{"formula": "demicheleite-(Cl) (BiSCl)", "sg": "Pnma", "case": "biaxially strained by -1.5% in the (001) plane", "xc": "PBE+D3(BJ)", "energy relative to the unstrained cell [meV/atom]": 1.406, "mean in-plane stress, positive in tension [GPa]": -0.568}
{"formula": "Ga4Al4NP7", "sg": "Cm", "case": "applied [001]–[010] shear of +3.6%", "xc": "LDA", "calculated band gap [eV]": 0.15}
{"formula": "Fe3TlTe3", "sg": "P6_3/m", "case": "uniaxial strain ∥ [0001]: +2%, transverse dimensions constant", "xc": "PBEsol", "net moment [μB/atom]": 0.87}
{"formula": "Au2In6Sn", "sg": "P-3m1", "case": "biaxially strained by -1.2% in the (0001) plane", "xc": "PBEsol", "mean in-plane stress, positive in tension [GPa]": -1.113}
{"formula": "TiMn2 Laves phase", "case": "biaxially strained by +1% in the (0001) plane", "xc": "PBEsol", "calculated band gap [eV]": 0.00}
{"formula": "alpha-TiAu", "xc": "r²SCAN", "density of states within about 0.2 eV of the Fermi level [states/eV per atom]": 0.503}
{"formula": "ordered Mg0.4Zn0.6O", "sg": "Immm", "case": "4 GPa", "xc": "PBE", "volume [Å³/atom]": 10.8}
{"formula": "ordered ScIn0.5Ga0.5O3", "sg": "Cm", "xc": "SevenNet-l3i5 (machine-learned potential)", "volume [Å³/atom]": 12.7}
{"formula": "rock-salt InN", "xc": "r²SCAN", "shear modulus (Hill average) [GPa]": 109.3, "Young's modulus (Hill average) [GPa]": 274.2, "elastic constant C11 [GPa]": 293.4, "elastic constant C12 [GPa]": 132.3, "elastic constant C44 [GPa]": 134.2}
{"formula": "MnP-type PtGe", "xc": "rSCAN", "density of states within about 0.2 eV of the Fermi level [states/eV per atom]": 0.222}
{"formula": "CeGa2", "sg": "P6/mmm", "xc": "rSCAN", "net moment [μB/atom]": 0.20, "observed": "saturation moment per atom = 0.4667 μB"}
{"formula": "Co5Pd", "sg": "P-3m1", "xc": "MACE-MPA-0 (machine-learned potential)", "elastic constant C44 [GPa]": 60.96, "Poisson's ratio (Hill average)": 0.316, "longitudinal speed of sound in a polycrystal [km/s]": 5.581, "transverse speed of sound in a polycrystal [km/s]": 2.896, "elastic Debye temperature [K]": 423.8}
{"formula": "Pb5SSe2Te2", "sg": "R3m", "case": "+2.4% biaxial strain in the (0001) plane", "xc": "LAK", "mean electron mass [m_e]": 0.18}
{"formula": "GaP", "xc": "GFN1-xTB (tight binding)", "volume [Å³/atom]": 22.5, "observed": "volume = 20.24 Å³/atom (diffraction)"}
{"formula": "Cs2FCl", "sg": "R-3m", "xc": "PBE", "calculated smallest direct gap [eV]": 4.936}
{"formula": "NbMoSi4", "sg": "Cmme", "xc": "optB88-vdW", "volume [Å³/atom]": 14.6}
{"formula": "Sr2InVO6", "sg": "Fm-3m", "case": "using the Sr2InTaO6 cell parameters", "xc": "r²SCAN", "calculated smallest direct gap [eV]": 1.849}
{"formula": "MgGeN2", "sg": "P3m1", "xc": "HSE06+D3(BJ)", "calculated band gap [eV]": 1.45, "observed": "MgGeN2 (Pna21): band gap = 4.28 eV (film, optical transmittance)"}
{"formula": "alpha-WP2", "case": "uniaxial strain ∥ [100]: -2.25%, transverse dimensions constant", "xc": "PBEsol", "density of states within about 0.2 eV of the Fermi level [states/eV per atom]": 0.258, "energy relative to the unstrained cell [meV/atom]": 11.26, "uniaxial stress, positive in tension [GPa]": -11.32}
{"formula": "AlBN2", "sg": "R3m", "xc": "vdW-DF-C09", "volume [Å³/atom]": 8.3}
{"formula": "RuGe2", "sg": "Cmce", "xc": "PBEsol", "density of states within about 0.4 eV of the Fermi level [states/eV per atom]": 0.590}
{"formula": "Ca2Si3C", "sg": "R32", "case": "-2.4% strain applied along the [1-100] axis", "xc": "PBE", "mean transverse strain [%]": 0.778}
{"formula": "MnP-type PdSi", "xc": "PBE", "lattice constant a [Å]": 5.617, "lattice constant b [Å]": 3.460, "lattice constant c [Å]": 6.193, "density [g/cm³]": 7.422, "mean distance to the nearest neighbour [Å]": 2.457, "shortest distance from Si to its first shell of neighbours [Å]": 2.457, "observed": "a = 5.617, b = 3.391, c = 6.153 Å (diffraction, on the paper's own axes), density = 7.62 g/cm³ (MnP type, X-ray density)"}
{"formula": "WMoS2Te2", "sg": "P3m1", "case": "+0.75% biaxial strain in the (0001) plane", "xc": "SevenNet-0+D3(BJ) (machine-learned potential)", "energy relative to the unstrained cell [meV/atom]": 1.272, "mean in-plane stress, positive in tension [GPa]": 1.318}
{"formula": "Cs2Ba2Cl3Br3", "sg": "Pmm2", "case": "on the lattice of Cs2Pb2Cl3Br3", "xc": "optB88-vdW", "remark": "doubtful", "hole mass (harmonic mean over directions) [m_e]": 1.160}
{"formula": "CsLaTi2Se6", "sg": "P-6m2", "xc": "PET-OMat-S (machine-learned potential)", "volume [Å³/atom]": 25.4}
{"formula": "CuAuSb", "sg": "P4/nmm", "xc": "LDA", "density [g/cm³]": 10.97, "mean distance to the nearest neighbour [Å]": 2.642, "lattice constant a [Å]": 4.540, "lattice constant c [Å]": 5.616, "mean distance from the Cu site to its 6 nearest neighbours [Å]": 2.655}
{"formula": "Fe4Co3Pd", "sg": "Im-3m", "xc": "PET-OMat-S (machine-learned potential)", "volume [Å³/atom]": 12.2}
{"formula": "GaScN2", "sg": "P3m1", "xc": "MACE-MPA-0 (machine-learned potential)", "energy of formation [eV/atom]": -1.06}
{"formula": "R-Nb2O5", "sg": "C2/m", "xc": "HSE06@PBE", "calculated smallest direct gap [eV]": 4.857, "observed": "Nb2O5 (orthorhombic T-phase, Pbam): band gap = 3.42 eV (powder, UV-vis spectroscopy)"}
{"formula": "TiTaGeSi3", "sg": "C2", "case": "4.5 GPa", "xc": "PBEsol", "density of states within about 0.2 eV of the Fermi level [states/eV per atom]": 0.250}
{"formula": "anti-CdCl2-type Cs2O", "case": "biaxially strained by -3.6% in the (0001) plane", "xc": "PBEsol", "remark": "doubtful", "hole mass (harmonic mean over directions) [m_e]": 2.137, "energy relative to the unstrained cell [meV/atom]": 9.135}